- MgMnO3 (R-3): r²SCAN+U site moments (Mn) 2.64 μB; vs experiment: ordered moment = 2.527 μB (for Mn, 3 K, powder neutron diffraction)
- CrMnRhZn (F-43m): r²SCAN site moments (Cr) -3.35 μB, site moments (Mn) 3.71 μB, site moments (Rh) 0.23 μB, site moments (Zn) -0.04 μB
- Na2MnV2Se6 (C2/m): r²SCAN site moments (Mn) 3.60 μB, site moments (V) 1.82 μB
- C11H9CeN2O7 (P-1): r²SCAN+rVV10 site moments (Ce) 0.94 μB
- MnRhSnO6 (P42nm): r²SCAN+U site moments (Mn) 2.65 μB, site moments (Rh) -0.51 μB
- Ba2Mg6CuZn (Fm-3m): r²SCAN site moments (Ba) 0.20 μB, site moments (Cu) 0.03 μB, site moments (Zn) -0.03 μB
- Ca4Pu3RuN8 (R-3m): r²SCAN site moments (Pu) 3.48 μB, site moments (Ru) -0.56 μB
- SrCoSi2 (R-3m): r²SCAN site moments (Sr) 0.03 μB, site moments (Co) 0.77 μB
- Hf4Co3Ir (R-3m): r²SCAN site moments (Ir) 0.23 μB
- Co5Al (P-62m): r²SCAN site moments (Al) -0.08 μB
- NiPd3 (P4/mmm): r²SCAN site moments (Ni) 1.12 μB
- VFeNiPt (I-4m2): r²SCAN site moments (V) -1.62 μB, site moments (Fe) 2.87 μB, site moments (Ni) 0.45 μB, site moments (Pt) 0.18 μB